At the DFT (r2SCAN) level, ordered TaW0.25Mo0.75 in Fmmm, #69 shows a volume of 16.7 Å³ per atom.
At the DFT-PBEsol level, Al3Cu7Ru2 in I-4m2, #119 shows a volume of 12.3 Å³ per atom.
According to DFT-PBEsol, CrB-type ScSi (at 2 GPa) has a volume of 17.4 Å³ per atom.
At the hybrid DFT (HSE06) level, YbAsO4 in I4_1/amd, #141 (+3% uniaxial strain along [001]) shows a volume of 12.7 Å³ per atom. As measured, unstrained YbAsO4 (I41/amd) has a volume of 12.64 Å³/atom (293 K, diffraction).
According to r2SCAN+D3(BJ), PtTaS2Se2 in P2/m, #10 (at 8 GPa) has a volume of 18.4 Å³ per atom.
According to TM, Al2AuPd in Fm-3m, #225 has a volume of 14.9 Å³ per atom.
According to PET-OMat-S (machine-learned potential), YMn3Ga9 in C2/m (-1.5% uniaxial strain along [001]) has a volume of 15.9 Å³ per atom.
According to PET-OMAD-S (machine-learned potential), GaAlIn8P6As4 in C2, #5 has a volume of 25.4 Å³ per atom.
At the r2SCAN+rVV10 level, NaCoBa2N in P4/mmm, #123 shows a volume of 24.8 Å³ per atom.
At the EAM (force field) level, Pd5Pt4 in I4/mmm, #139 (at 6 GPa) shows a volume of 14.7 Å³ per atom.
According to DFT-PBEsol, Cd4SnSiO8 in P3m1 has a volume of 14.0 Å³ per atom.
According to DFT-PBEsol, ZrCuGe in I4/mmm has a volume of 16.0 Å³ per atom.